Computed values

formula & space group & experiment & method & remark & theoretical band-gap energy [eV] \\
\hline
La$_2$Ti$_2$O$_7$ (lanthanum dititanate) & Cmc2$_1$, no. 36 & La2Ti2O7 (monoclinic perovskite, P21): band gap 3.8 eV & G0W0 with spin-orbit coupling & - & 4.78 \\
wurtzite lithium chloride & - & LiCl (rock salt, Fm-3m): band gap 9.4 eV (mostly low-temperature values) & HSE06 & - & 7.35 \\
Mn$_2$Na$_2$S$_3$ & C2/c, no. 15 & - & HSE06 & - & 3.45 \\
Cl$_2$O$_6$Se$_2$Sr$_3$ & C2, no. 5 & - & HSE06 & - & 5.69 \\
Ca2Cu2Sn & C2/c & - & HSE06 & - & 0.00 \\
AuO$_2$Sr & C2/m, no. 12 & - & r2SCAN & - & 1.83 \\
β-Ga2O3 & C2/m & band gap 4.9 eV (bulk) & HSE06 & - & 4.17 \\
ScSe$_2$Tl & R$\bar{3}$m, no. 166 & - & HSE06 & - & 1.02 \\
Y4Al2O9 & P21/c & - & HSE06 & - & 6.04 \\
Al(SeH)Se & Pca21 & - & HSE06 & - & 3.51 \\
BaF$_{10}$Zr$_2$ & C2/c, no. 15 & - & HSE06 & - & 8.30 \\
Hf$_2$InMo & Fm$\bar{3}$m, no. 225 & - & r2SCAN & - & 0.00 \\
chalcopyrite ZnSiAs2 & I-42d & band gap 1.74 eV (experimental pseudodirect gap quoted from Landolt-Börnstein) & r²SCAN+rVV10 & - & 1.36 \\
CoMnN$_2$ & R3m, no. 160 & - & r2SCAN & - & 0.00 \\
O$_{32}$V$_{25}$ & C2, no. 5 & - & HSE06 & - & 0.90 \\
Tb3Cu4Sn4 & Immm & - & r²SCAN+rVV10 & 4f levels left out & 0.00 \\
BLiO$_4$Si & I$\bar{4}$, no. 82 & - & GW (G0W0 from r²SCAN) & - & 10.32 \\
hexagonal yttrium trihydroxide & - & - & HSE06 & - & 5.58 \\
Hf$_2$N$_4$Zr & Pnma, no. 62 & - & HSE06 & - & 2.01 \\
U$_2$V$_2$O$_{11}$ (uranyl pyrovanadate) & P2$_1$/c, no. 14 & - & HSE06 & - & 4.21 \\
As16S17 & P2 & - & HSE06+D3 & - & 2.15 \\
CdMg$_5$O$_6$ & C2/m, no. 12 & - & HSE06 & - & 4.55 \\
CoMn$_3$ & Cmcm, no. 63 & - & r2SCAN & - & 0.00 \\
matlockite-type barium bromide fluoride & - & band gap 8.3 eV (excitation spectrum threshold) & HSE06 & - & 6.06 \\